{"formula": "CdI2-type hafnium diselenide", "xc": "PBE+D3(BJ)", "shear modulus (Hill average) [GPa]": 27.47, "Young's modulus (Hill average) [GPa]": 66.13, "elastic constant C11 [GPa]": 121.1, "elastic constant C12 [GPa]": 23.39, "elastic constant C13 [GPa]": 9.07}
{"formula": "α-AuO₂F₆", "case": "+3% (001) biaxial strain", "xc": "r2SCAN+D3(BJ)", "longest distance from F to its first shell of neighbours [Å]": 1.920, "strain normal to the (001) plane [%]": -2.986}
{"formula": "CsLiTa₂O₆", "sg": "R3m", "xc": "DFT (PBE)", "density [g/cm³]": 7.192, "mean distance to the nearest neighbour [Å]": 2.023, "lattice constant a [Å]": 5.750, "lattice constant c [Å]": 14.46, "mean distance from the Cs site to its 12 nearest neighbours [Å]": 2.905}
{"formula": "In₄TeSeS₂", "sg": "Pm", "xc": "MACE-MPA-0 (machine-learned potential)", "remark": "doubtful: it relaxed to a cell whose proportions differ from the given one's by over 8%", "bulk modulus [GPa]": 21}
{"formula": "MoAg", "sg": "Cmmm", "xc": "DFT (PBE)", "longest distance from Mo to its first shell of neighbours [Å]": 3.362}
{"formula": "vanadium diselenide", "case": "nanosheet, +1.5% in-plane biaxial strain", "xc": "DFT (PBEsol)", "remark": "not the ground state", "work function [eV]": 5.08}
{"formula": "TaNb₂W₃", "sg": "P1", "xc": "PET-OMat-S (machine-learned potential)", "volume [Å³ per atom]": 17.1}
{"formula": "MnFeCo2", "sg": "Imm2", "case": "-1.2% biaxial strain in the (001) plane", "xc": "DFT (PBEsol)", "density of states within about 0.2 eV of the Fermi level [states/eV per atom]": 1.017, "mean Fermi velocity [10⁵ m/s]": 2.771, "spin polarisation near the Fermi level [%]": 13.60, "largest spin moment on one atom [μB]": 2.649, "mean in-plane stress, positive in tension [GPa]": -5.324}
{"formula": "wurtzite silicon carbide", "case": "-1.5% strain applied along the [11-20] axis", "measured": "unstrained SiC (2H wurtzite, P63mc): density = 3.2 g/cm³ (single crystal, X-ray density, X-ray diffraction); unstrained SiC (α, wurtzite, P63mc): a = 3.081, c = 5.039 Å", "xc": "DFT (PBEsol)", "lattice constant a [Å]": 3.073, "lattice constant c [Å]": 5.057, "density [g/cm³]": 3.249, "mean distance to the nearest neighbour [Å]": 1.873, "shortest distance from C to its first shell of neighbours [Å]": 1.873, "longest distance from C to its first shell of neighbours [Å]": 1.896}
{"formula": "NiCu2Sn", "sg": "Pmmn", "measured": "NiCu2Sn (Fm-3m): volume = 13.26 Å³/atom (diffraction)", "xc": "DFT (PBE)", "volume [Å³ per atom]": 14.0}
{"formula": "TiAuAg₂", "sg": "P4/mmm", "xc": "EAM (force field)", "elastic constant C11 [GPa]": 119.8, "elastic constant C12 [GPa]": 138.2, "elastic constant C13 [GPa]": 119.1, "elastic constant C33 [GPa]": 127.3, "elastic constant C44 [GPa]": 55.30}
{"formula": "sphalerite (zinc sulfide)", "case": "+1% strain applied along the [111] axis", "measured": "unstrained ZnS (F-43m): volume = 20.51 Å³/atom (diffraction)", "xc": "DFT (PBEsol)", "volume [Å³ per atom]": 19.3}
{"formula": "strontium oxide", "sg": "Fm-3m", "case": "using the BaO cell parameters", "xc": "revPBE+D3(BJ)", "elastic constant C44 [GPa]": 49.21}
{"formula": "MgSiSb₂", "sg": "P3m1", "xc": "DFT (PBEsol)", "density of states within about 0.2 eV of the Fermi level [states/eV per atom]": 0.443, "mean Fermi velocity [10⁵ m/s]": 3.581}
{"formula": "Ta₆CN₂", "sg": "P-31m", "case": "P-31m site ordering, fraction of unlike pairs = 33%", "xc": "DFT (r2SCAN)", "density of states within about 0.4 eV of the Fermi level [states/eV per atom]": 0.292, "energy relative to the P312 order [meV/atom]": 7.156}
{"formula": "Cd2YNbO6", "sg": "Cc", "xc": "TPSS", "remark": "doubtful: it includes the strain energy of another functional's geometry", "energy of formation [eV per atom]": -2.21}